* trigonal NdPdI (P-3m1, No. 164): HSE06 (remark: 4f levels left out) calculated energy gap 0.83 eV
* Zr4AsTe5 (C2/m): the Boltzmann equation for a metal (r2SCAN, scaled by Ziman's formula, with PBEsol's spin-orbit correction) phonon-limited resistivity at 77 K from the Ziman formula (r2SCAN, including any spin-orbit correction) 35.91 uOhm cm
* CuIn2AsTe2 (I-4m2), (001) surface: r2SCAN+rVV10 ionisation energy 4.89 eV
* hexagonal epsilon-NbN: r2SCAN volume per atom 10.9 A^3/atom; vs measured: NbN (Fm-3m): volume 10.57 Å³/atom (diffraction)
* CaSnCl4 (C2/m): strained cells' stresses (r2SCAN+rVV10) longitudinal modulus used as AMSET input 30 GPa
* RbSbBrF3 (P-1), (01-1) surface: r2SCAN+rVV10 E_surf 0.24 J m⁻²
* orthorhombic ZnPt₃O₆ (Cmmm, No. 65): Boltzmann equation in r2SCAN fraction of the phonon thermal conductivity carried by interband tunneling at 300 K (r2SCAN BTE) 1.00 %, ratio of maximum to minimum directional lattice thermal conductivity at 300 K from the Boltzmann transport equation with the r2SCAN functional 1.67, lattice thermal conductivity along the least conductive direction at 300 K (r2SCAN) 16.53 W m-1 K-1, r2SCAN Boltzmann-equation mean phonon linewidth relative to frequency at 300 K 1.20 %, direction-averaged lattice contribution to the thermal conductivity at 300 K from Boltzmann transport theory at the r2SCAN level 21.98 W m-1 K-1
* shcherbinaite (V₂O₅): r2SCAN+U high-frequency relative permittivity 4.93, frequency of the lowest-lying optical mode 66 cm-1, highest zone-centre vibrational frequency including the LO shift 1110 cm-1, maximum principal refractive index n_max 2.41, max. principal BEC of V 6.60 e; vs measured: electronic permittivity 4
* Sr4CaO5 (I4/m): r2SCAN bulk modulus 97 GPa
* rhombohedral BaZr(BO₃)₂(01-12) surface (R-3c, No. 167): r2SCAN E_surf 0.85 J m⁻²
* Ba3Sr4O7 (Immm): harmonic phonons in HSE06 (as a correction to r2SCAN's) mean phonon wavenumber at the HSE06 level 190 cm-1, vibrational zero-point energy (ZPE) with the HSE06 hybrid functional 35.3 meV/atom, wavenumber of the softest cell-doubling phonon with the HSE06 hybrid functional (negative when imaginary) 32 cm-1, phonon ω_max (HSE06) 454 cm-1, one-dimensional root-mean-square displacement of barium at 0 K (HSE06) 0.0368 Å, ⟨F⟩_Ba (HSE06) 107.3 N/m
* hexagonal Fe₃Ni(10-13) surface (P6₃/mmc, No. 194): r2SCAN (remark: perhaps lowered by a distortion) E_surf 2.22 J m⁻²
* lacunar spinel GaNb₄S₈: r2SCAN width of the spectral range with hyperbolic behavior 0.00 eV, metric chroma (C*) 2, L* 66, a* -2, b* (yellowness/blueness) 0.0, smallest principal value of ħω_p 1.39 eV
* monoclinic Y₄Ga₂O (P2₁/m, No. 11): r2SCAN (remark: the magnetic order is undecided) net spin moment 0.05 μ_B/atom
* Nd5Se7 (C2/m): r2SCAN, from the optical spectrum intraband plasma energy ħω_p 1.97 eV
* orthorhombic AcHf₂N₃ (Immm, No. 71): r2SCAN second-largest principal plasma energy ħω_p as a fraction of the largest 0.79, α_sol (flat surface) 56 %, luminous transmittance in daylight (10 nm film) 48 %, plasmonic quality factor −ε_1/ε_2 at 633 nm 0.00, R at 633 nm 35 %, ΔR between polarizations at 633 nm 30 points
* orthorhombic BaY₂Se₄ (Pnma, No. 62): r2SCAN+rVV10 largest principal value of the r2SCAN BTE lattice thermal conductivity tensor at 300 K 4.08 W m-1 K-1
* rhombohedral DyAgO₂ (R-3m, No. 166): r2SCAN (remark: 4f moments left out) net spin moment 0.00 μ_B/atom
* BaSr4O5 (R-3m): HSE06 calculated min. direct gap 4.22 eV
* cubic ThMg (Pm-3m, No. 221): r2SCAN second-largest principal plasma energy ħω_p as a fraction of the largest 1, α_sol (flat surface) 33 %, luminous transmittance in daylight (10 nm film) 16 %, plasmonic quality factor −ε_1/ε_2 at 633 nm 0.46, R at 633 nm 70 %, ΔR between polarizations at 633 nm 0 points
* lukkulaisvaaraite (Ag₂Pd₁₄Te₉): PBEsol shear elastic modulus 38 GPa, Young's modulus 102 GPa
* rhombohedral CdAl₄As₄Se (R3m, No. 160): Boltzmann equation in the hybrid HSE06 wave-like tunneling fraction of κ_L at 300 K from the Boltzmann transport equation with HSE06 0.56 %, ratio of largest to smallest principal lattice thermal conductivity at 300 K from the phonon Boltzmann equation at the HSE06 level 3.73, min. principal κ_L (300 K, BTE, HSE06) 5.84 W m-1 K-1, HSE06 mean relative line width of the phonon modes at 300 K from the Peierls-Boltzmann equation 0.57 %, average κ_L at 300 K (HSE06, BTE) 16.47 W m-1 K-1, orientation-averaged phonon thermal conductivity at 300 K for a crystallite size of 20 nm, calculated with the HSE06 hybrid functional 4.04 W m-1 K-1
* trigonal Mg₂ZnP₂ (P3m1, No. 156): PBEsol, with the gap widened to HSE06's electronic part of the relative permittivity after widening the bandgap to that of HSE06 9.8, static dielectric constant with the band gap corrected to the HSE06 value 25.4
* orthorhombic Pt₂Cu(203) surface (Pnma, No. 62): r2SCAN E_surf 1.68 J m⁻²
* tetragonal Ba₃Lu₂O₆ (I4/mmm, No. 139): r2SCANh, of the electrons alone, at long wavelengths birefringence magnitude 0.052, real part of the refractive index 1.935
* hexagonal Ta₅Si₃N (P6₃/mcm, No. 193): PBEsol volume per atom 14.2 A^3/atom
* tetragonal Nb₃Cu₂ (I4/mmm, No. 139): r2SCAN+rVV10 bulk modulus 177 GPa
* BaMg5P4 (P-3m1): r2SCAN net spin moment 0.00 μ_B/atom
* hexagonal Ni₆GeSb (P-6m2, No. 187): r2SCAN net spin moment 0.00 μ_B/atom
* trigonal AlThSbO₆ (P312, No. 149): r2SCAN's bands fitted to HSE06's (with spin-orbit coupling) HSE06+SOC band gap of the bands used 5.69 eV
* tetragonal NiSb₂O₄ (P4₂/mbc, No. 135): Boltzmann equation in r2SCAN+U κ_C/(κ_P + κ_C) at T = 300 K (r2SCAN+U phonon BTE) 10.00 %, mean fractional phonon linewidth ⟨Γ/ω⟩ at T = 300 K from r²SCAN+U 2.0 %
* orthorhombic Er₄CdS₂ (Cmcm, No. 63): r2SCAN (remark: 4f levels left out) calculated energy gap 0.00 eV